Within phonons at Γ and the response to a field (r2SCAN), Ca3SnF2 [Cmcm, no. 63] is found to have a low-frequency dielectric constant used as input to AMSET of 21.6 and a ħω_po of 26 meV.
Within PBEsol, with HSE06's band energies, LiCd2InS4 [Cm, no. 8] is found to have an acoustic phonon contribution to electron resistivity (to the nearest 5%) of 5 %, an electron momentum relaxation time of 31 fs, an electron mobility μ_e along the most favorable axis, from full electron–phonon matrix elements of 230 cm²/Vs, a magnitude of the thermoelectric power α for electron doping of 10¹⁸ cm⁻³ within that model of 270 uV/K, a HSE06 electron DOS effective mass of 0.24 m₀ and a weighted electron mobility μ(m*_DOS/m_e)^(3/2) of 25 cm²/Vs.
Within r2SCAN, Reuss's bound at 300 K, chalcopyrite BeGeP2 is found to have a bulk modulus in the Reuss approximation at room temperature from the r2SCAN meta-GGA of 88.4 GPa.
Pr2Pt4Al3 [Cmce, no. 64] was studied in r2SCAN, where its shear modulus of elasticity equals 44 GPa and its Young modulus equals 120 GPa.
BiTeSe4 [P2/m, no. 10] was studied in rev-vdW-DF2, where its density ρ equals 6.64 g cm⁻³ and its DOS at E_F equals 0.481 per eV per atom.
ThAl [Cmcm, no. 63] was studied in r2SCAN, where its net spin moment equals 0.00 μB/atom.
Within r2SCAN, V2GaC [P63/mmc] is found to have a ħω_p (r²SCAN) of 4.00 eV, an electrical resistivity of a square nanowire 8 nm wide at room temperature (r2SCAN) of 26.8 μΩ cm, an electrical resistivity due to phonon scattering at 77 K, calculated with Ziman's formula and the r2SCAN functional of 1.72 μΩ cm, a Drude mean free time of electrons at room temperature from the r2SCAN functional of 14.0 fs, a phonon-limited (1/ρ)(dρ/dT) at room temperature from r2SCAN of 0.437 % per K and a resistivity anisotropy ρ_max/ρ_min (r2SCAN) of 2.46.
neodymium dioxymonocarbonate [Cmcm, no. 63] was studied in r2SCAN+rVV10 (remark: 4f moments left out), where its net spin moment equals 0.00 μB/atom.
Mg3Al2Se6 [R3] was studied in HSE06, where its heat of formation equals -1.21 eV atom⁻¹.
Ge3Te4 [R-3m, no. 166] was studied in r2SCAN, where its K_0 equals 29 GPa.
Bi2CuSe3Cl [P21/m, no. 11] was studied in r2SCAN+rVV10, where its lattice contribution to the thermal conductivity along a at room temperature (Boltzmann transport, r2SCAN functional) equals 0.45 W m⁻¹ K⁻¹, its BTE-calculated b-direction phonon thermal conductivity κ_ph at room temperature in r2SCAN equals 1.19 W m⁻¹ K⁻¹, its lattice thermal conductivity along the c axis at room temperature (BTE, r2SCAN) equals 0.57 W m⁻¹ K⁻¹, its phonon mean free path at 50% cumulative lattice thermal conductivity at room temperature (BTE, r2SCAN) equals 14.2 nm, its κ_L (avg., isotopically pure, 300 K, r2SCAN-BTE) equals 0.74 W m⁻¹ K⁻¹ and its four-phonon scattering rate of heat-carrying phonons normalized to their total rate at room temperature (Boltzmann equation, r2SCAN functional) equals 15.1 %.
Sc4Co7Ge6 [Im-3m, no. 229] was studied in r2SCAN+rVV10, where its net spin moment equals 0.00 μB/atom.
Within PBEsol, Y5Ni2Sb [I4/mcm, no. 140] is found to have a density ρ of 6.03 g cm⁻³, a formation energy ΔE_cp relative to the most competing phases of 10 meV per atom and a DOS at E_F of 0.87 per eV per atom.
Within r2SCAN, Ba2MgO3 [C2/c, no. 15] is found to have a density ρ of 5.43 g cm⁻³, a formation energy ΔE_cp relative to the most competing phases of 31 meV per atom and a cohesive energy per atom of 5.18 eV atom⁻¹.
Th4C3 [R-3m, no. 166] was studied in r2SCAN+D4, where its heat of formation equals -0.38 eV atom⁻¹. In experiments on ThC0.75 (alloy, Fm-3m), the formation enthalpy is -16.6 kcal/mol (298 K, oxygen bomb calorimetry).
Within Boltzmann equation in r2SCAN, Sc3InS6 [R3] is found to have a fractional contribution of intermode tunnelling to κ_ph at room temperature from the phonon Boltzmann equation in r2SCAN of 10.04 %, a r2SCAN Boltzmann-transport lattice thermal conductivity anisotropy (highest/lowest direction) at room temperature of 1.14, a lattice thermal conductivity along the least conductive direction at room temperature (r2SCAN) of 2.75 W m⁻¹ K⁻¹, a r2SCAN Boltzmann-equation mean phonon linewidth relative to frequency at room temperature of 2.32 % and an average κ_L at room temperature (BTE, r2SCAN) of 2.88 W m⁻¹ K⁻¹.
Within PBEsol, with HSE06's band energies, MgZn3Te4 [I-42m, no. 121] (carriers: holes) is found to have a μ_p along the axis of maximum hole mobility, from full matrix elements of 100 cm²/Vs, an in-plane hole mobility (ab plane of a tetragonal, trigonal or hexagonal crystal) of 100 cm²/Vs, a hole mobility parallel to the c axis of a uniaxial crystal of 100 cm²/Vs, a p-type weighted mobility μ_p(m_d*/m_0)^(3/2) of 79 cm²/Vs, a momentum relaxation time τ_m for holes of 33 fs and a magnitude of the Seebeck coefficient at a hole concentration of 10¹⁸ cm⁻³ in that model of 440 uV/K.
BiRuO4 [P21/c, no. 14] was studied in r2SCAN, where its heat of formation equals -1.20 eV atom⁻¹.
CsInO2 [P63/mmc, no. 194] was studied in GW (G₀W₀@r2SCAN), where its calculated E_g equals 3.90 eV.
K4HgP2 [R-3m, no. 166] was studied in HSE06+D3, where its net spin moment equals 0.00 μB/atom.
CaV2(PO4)2F2 [C2, no. 5] (temperature: 300) was studied in Boltzmann equation in the hybrid HSE06 (remark: without scattering by spins), where its HSE06-BTE ⟨κ_l⟩ at room temperature equals 1.50 W m⁻¹ K⁻¹, its min. principal κ_L (300 K, BTE, HSE06) equals 1.37 W m⁻¹ K⁻¹ and its max-to-min anisotropy ratio of the phonon thermal conductivity at room temperature from HSE06 BTE calculations equals 1.17.
Within r2SCAN, the (110) surface of Tl2CdGeTe4 [I-42m, no. 121] is found to have a valence band maximum below the vacuum level of 4.59 eV.
Within r2SCAN+rVV10, the (100) surface of Hg2ZnSe2S [Cmc21, no. 36] is found to have a γ_surf of 0.30 J/m^2.
tetragonal PdO [P42/mmc] was studied in r2SCAN, where its heat of formation equals -0.59 eV atom⁻¹. In experiments on PdO (P42/mmc), the formation enthalpy is -116 kJ/mol (298 K, Kubaschewski thermochemical tables).
Within r2SCAN+rVV10, the (001) surface of Hf3Se2 [I4/mmm] is found to have a work function φ of 3.98 eV.
Within ensemble Monte Carlo (on r2SCAN's valleys corrected by HSE06), Mg3ZnO4 [Pm-3m, no. 221] (remark: still rising where the simulation ends) is found to have a peak drift velocity v_p of electrons of 2.63 10⁷ cm/s.
MgZnS2 [P-4m2, no. 115] was studied in r2SCAN+rVV10, where its lattice contribution to the thermal conductivity along a at room temperature (Boltzmann transport, r2SCAN functional) equals 19.18 W m⁻¹ K⁻¹, its BTE-calculated b-direction phonon thermal conductivity κ_ph at room temperature in r2SCAN equals 19.18 W m⁻¹ K⁻¹, its lattice thermal conductivity along the c axis at room temperature (BTE, r2SCAN) equals 15.45 W m⁻¹ K⁻¹, its phonon mean free path at 50% cumulative lattice thermal conductivity at room temperature (BTE, r2SCAN) equals 104.5 nm, its κ_L (avg., isotopically pure, 300 K, r2SCAN-BTE) equals 18.85 W m⁻¹ K⁻¹ and its four-phonon scattering rate of heat-carrying phonons normalized to their total rate at room temperature (Boltzmann equation, r2SCAN functional) equals 10.0 %.
Sc2CuSe [Cmcm, no. 63] was studied in r2SCAN, where its heat of formation equals -1.03 eV atom⁻¹.
Within r2SCAN, α-ferric fluoride (temperature: 300, grain: 20) (remark: without scattering by spins) is found to have a maximum directional lattice thermal conductivity at room temperature from the Boltzmann transport equation with r2SCAN of 7.21 W m⁻¹ K⁻¹, a κ_L (avg., isotopically pure, 300 K, r2SCAN-BTE) of 5.71 W m⁻¹ K⁻¹, a lattice contribution to the thermal conductivity along a at room temperature (Boltzmann transport, r2SCAN functional) of 4.96 W m⁻¹ K⁻¹, a BTE-calculated b-direction phonon thermal conductivity κ_ph at room temperature in r2SCAN of 4.96 W m⁻¹ K⁻¹ and a lattice thermal conductivity along the c axis at room temperature (BTE, r2SCAN) of 7.21 W m⁻¹ K⁻¹.
Within HSE06 with spin-orbit coupling where it matters, over all directions, Cu2ZnSnS4 [I-4] is found to have a m_e* of 0.20 m₀.
ZnTi4N3 [P63/mmc] was studied in r2SCAN, where its mean atomic volume equals 11.2 Å3/atom.
CrPTe3 [C2/m, no. 12] was studied in r2SCAN+rVV10 (remark: the magnetic order is undecided), where its maximum atomic magnetic moment μ_max equals 3.12 Bohr magnetons, its μ_0M_s equals 0.00 T and its lowest energy among non-FM spin configurations, referenced to FM equals 0.0 meV per magnetic atom.